Calculated properties

* RbBa₂PCl₂ (P6̄m2, No. 187), (112̄0) facet, 8.9 Å film: PBEsol theoretical Eg (direct) 0.943 eV
* Co₂NiSi₆ (C2/m, No. 12), neutral vacancy on the Co sublattice, 36-atom cell: r2SCAN+rVV10 density of states N(E) averaged over approximately EF ± 0.4 eV 0.201 states/eV per atom
* rh-diindium trioxide, (0001) facet, 7.3 Å film: PBEsol theoretical Eg (direct) 1.636 eV; vs expt.: bulk In2O3 (cubic, Ia-3): band gap 2.8 eV
* TaNbWC₃ (I4mm, No. 107): PET-MAD-S 1.6 (machine-learned potential) enthalpy of formation -0.40 eV/atom
* CsLuS₂ (R3̄m, No. 166), (112̄0) facet, 4.0 Å film: PBE theoretical electronic band gap 2.85 eV
* Ta2NbN3 (P-6), neutral Ta-on-Nb antisite, 36-atom cell: PBE density of states N(E) averaged over approximately EF ± 0.4 eV 0.110 states/eV per atom
* BaSrTi2O6 (Imm2): PBE theoretical largest gap near EF 2.153 eV, theoretical electronic gap between occupied and empty levels 2.153 eV; vs expt.: Ba0.5Sr0.5TiO3 (alloy, Pm-3m): optical gap 3.05 eV (film, spin-coated at 5500 rpm on Si, annealed at 850 C, Tauc plot from reflectance)
* PdNi (R3̄m, No. 166), (112̄0) facet, 8.1 Å film: PBEsol vacuum work function 4.76 eV
* ordered Ga₀.₄Al₀.₆P₀.₂Sb₀.₈ (Cm, No. 8), neutral Sb-on-Al antisite (next to 3 P and 1 Sb), 30-atom cell, from the pure elements: PET-OMat-S (machine-learned potential) E_f 1.06 eV
* FeCo, (110) film, about 8 Å thick, with Al for the outermost Co: PBE vacuum work function 4.43 eV
* LaMnSi₂ (Cmcm, No. 63), (001) facet, 8.1 Å film: r2SCAN theoretical electronic band gap 0.00 eV
* ordered Hf₀.₅Zr₀.₅SnS₄ (Pm, No. 6), 2D sheet, 2 layers: r2SCAN+D3(BJ) electron affinity χ 5.34 eV
* TaWSe₄, neutral vacancy on the W sublattice in a sheet, 36-atom cell: vdW-DF density of states N(E) averaged over approximately EF ± 0.4 eV 0.493 states/eV per atom
* fcc copper: PBE atomic volume 12.1 Å3/atom; vs expt.: volume 11.81 Å³/atom (diffraction)
* wurtzite aluminum monophosphide: PBE cell length a 3.886 Å, lattice parameter c 6.379 Å, theoretical density 2.307 g/cm^3, ⟨dNN⟩ 2.381 Å, mean nearest-neighbour (NN) distance of aluminum for a coordination number of 4 2.384 Å; vs expt.: AlP (cubic, F-43m): density 2.4 g/cm³ (300 K)
* ScInN2 (R-3m), neutral N vacancy, under +2% of biaxial strain in the (0001) plane ({111} on the underlying cubic axes), 28-atom cell: PBE average outward displacement of the defect's nearest neighbors 0.031 Å, displacement d_max of the most displaced host atom 0.151 Å